How well do first-principles methods describe YPdCd (P-62m)?

Lattice constant a: calculated: PBEsol 7.514 Å; r2SCAN 7.559 Å | expt.: 7.56 Å (Guinier powder X-ray diffraction)
Lattice constant c: calculated: r2SCAN 3.844 Å; PBEsol 3.858 Å | expt.: 3.847 Å (Guinier powder X-ray diffraction)